## SrSnSeS (Cm)
HSE06 hybrid DFT results
calculated band gap: 0.72 eV

## Sc4RuPd3 (P4/mmm), Fe substituting for Ru, 1 in 4
HSE06 hybrid DFT results
density of states within about 0.4 eV of the Fermi level: 0.407 states/eV per atom

## GaAl5 intermetallic (P-6m2, hexagonal), substitutional In on the Ga site, 1 in 4
MS-B86bl results
remark: doubtful: it includes the strain energy of another functional's geometry
substitution energy: 0.52 eV

## rubidium uranium gold telluride (RbUAuTe3) (Cmcm, orthorhombic), (110) surface plane, 12.5 Å film
DFT-LDA results
net moment: 0.33 μB per atom

## BeZn4S3Te2 (R3m)
HSE12s results
calculated smallest direct gap: 1.435 eV
hole mass (harmonic mean over directions): 0.333 m_e

## silver oxide (Ag3O2) (R-3m, rhombohedral)
GGA-PBEsol results
volume: 15.9 Å³ per atom

## beryllium cadmium selenide (BeCdSe2) (I-42d, tetragonal), neutral interstitial Li, 32-atom cell, from the pure elements
r2SCAN meta-GGA results
defect formation energy: 0.94 eV

## CaRhBi2 intermetallic (P4/nmm, tetragonal), (101) surface plane, 8.2 Å film
SCAN+rVV10 results
work function: 4.19 eV

## Fe3Ir intermetallic (P4/mmm, tetragonal)
GGA-PBEsol results
density of states within about 0.4 eV of the Fermi level: 0.842 states/eV per atom
spin polarisation near the Fermi level: -4.45 %
largest spin moment on one atom: 2.716 μB

## magnesium copper silicide (MgCuSi) (P31m, trigonal), neutral Mg vacancy, 27-atom cell, from the pure elements
GGA-PBEsol results
defect formation energy: 1.51 eV

## hafnium zirconium niobium sulfide (HfZrNbS6), neutral antisite Nb on the Zr sublattice in a sheet, 36-atom cell
r2SCAN meta-GGA results
density of states within about 0.4 eV of the Fermi level: 0.360 states/eV per atom

## Bi2Ge3O9 (P63/m)
MACE-MPA-0 (machine-learned potential) results
energy of formation: -1.70 eV per atom

## La2IrPd intermetallic (Fm-3m, cubic), (110) surface plane, 10.1 Å film
HSE06 hybrid DFT results
calculated band gap: 0.00 eV

## Si7C (I-42m), neutral Si vacancy (site 1 of 3), 32-atom cell
DD-RSH-CAM results
calculated widest gap near the Fermi level: 0.450 eV
calculated gap between filled and empty levels: 0.000 eV

## TiAu2Zn2 intermetallic (Cmcm, orthorhombic), (001) surface plane, 8.6 Å film
HSE06 hybrid DFT results
density of states within about 0.2 eV of the Fermi level: 0.446 states/eV per atom

## TaWN2 (Cmc21), (110) surface, 12.2 Å film
r2SCAN+SOC results
remark: doubtful: it includes the strain energy of another functional's geometry
surface energy: 2.31 J/m²

## sodium mercury tin selenide (Na2HgSnSe4) (I-4, tetragonal)
DFT-LDA results
mean electron mass: 0.18 electron masses

## YCo2Ga2 (I4/mmm)
GGA-PBEsol results
volume: 15.6 Å³ per atom

## yttrium orthoaluminate (YAlO3) (Pnma, orthorhombic), substitutional P on the O site (4-fold site), 8.33% P
r2SCAN meta-GGA results
lattice constant a: 5.336 Å
lattice constant b: 7.901 Å
lattice constant c: 5.268 Å
mean distance from the doped site to its 2 nearest neighbours: 2.287 Å
change in volume per atom: 9.118 %

## lithium thallium bromide (Li3Tl2Br5) (C2/m, monoclinic), neutral Br vacancy (site 3 of 3), 30-atom cell
r2SCAN meta-GGA results
mean outward shift of the defect site's first shell of neighbours: 0.553 Å
largest shift of a host atom: 1.089 Å

## orthorhombic ZnGeN2 (Pna21), (010) surface, 16.0 Å film
GGA-PBEsol results
calculated smallest direct gap: 1.618 eV
expt.: bulk ZnGeN2 (Pna21): band gap = 3.4 eV (direct)

## Mg3PdZn intermetallic (C2/m, monoclinic)
r2SCAN meta-GGA results
shortest distance between two atoms: 2.619 Å

## barium titanium manganese oxide (Ba3Ti2MnO9) (P-3m1, trigonal), neutral Ba vacancy (site 1 of 2), 45-atom cell
r2SCAN meta-GGA results
calculated widest gap near the Fermi level: 1.975 eV
calculated gap between filled and empty levels: 0.000 eV

## CaCu3SiGe3O12 (R-3, rhombohedral)
B3LYP results
shear modulus (Hill average): 141.6 GPa
Young's modulus (Hill average): 351.7 GPa
largest spin moment on one atom: 0.724 μB
energy of mixing from CaCu3Ge4O12 and CaCu3Si4O12 in the Im-3 structure: 6.198 meV/atom
Poisson's ratio (Hill average): 0.242
longitudinal speed of sound in a polycrystal: 8.375 km/s

## Ti4AuZn intermetallic (P4/mmm, tetragonal), substitutional Nb on the Ti site (next to 8 Ti and 4 Zn), 1 in 16
r2SCAN+SOC results
density of states within about 0.4 eV of the Fermi level: 0.717 states/eV per atom

## IrGa4Al intermetallic (I4/mcm, tetragonal)
PET-OMat-S (machine-learned potential) results
elastic constant C44: 23.55 GPa
Poisson's ratio (Hill average): 0.310

## strontium tungsten gallium oxide (SrWGaO5) (C2/c, monoclinic), substitutional Nb on the W site, 1 in 4
r2SCAN meta-GGA results
lattice constant a: 6.888 Å
lattice constant b: 9.173 Å
lattice constant c: 7.471 Å
mean distance from the doped site to its 6 nearest neighbours: 1.997 Å
change in volume per atom: 0.652 %

## TaMoS2Se2, substitutional I on the S site (next to 2 Mo and 1 Ta) in a sheet, 1 in 12
TASK results
remark: doubtful
work function: 5.51 eV

## silver aluminium sulfide (AgAlS2) (P3m1, trigonal), substitutional Sn on the Ag site, 1 in 9
HSE06 hybrid DFT results
calculated widest gap near the Fermi level: 1.553 eV
calculated gap between filled and empty levels: 0.000 eV
expt.: undoped AgAlS2 (I-42d): band gap = 3.13 eV (single crystal, room-temperature gap)

## dicobalt germanide (Co2Ge) (Pnma, orthorhombic)
GGA-PBEsol results
volume: 11.1 Å³ per atom

## zirconium tantalum aluminum carbide (Zr2Ta2AlC3) (P3m1, trigonal), substitutional Ge on the C site (site 4 of 6), 1 in 24
r2SCAN meta-GGA results
substitution energy: 4.14 eV

## calcium platinum palladium silicide (Ca2PtPd3Si4) (C222, orthorhombic), substitutional Bi on the Si site (site 3 of 3), 1 in 12
GGA-PBEsol results
substitution energy: 1.24 eV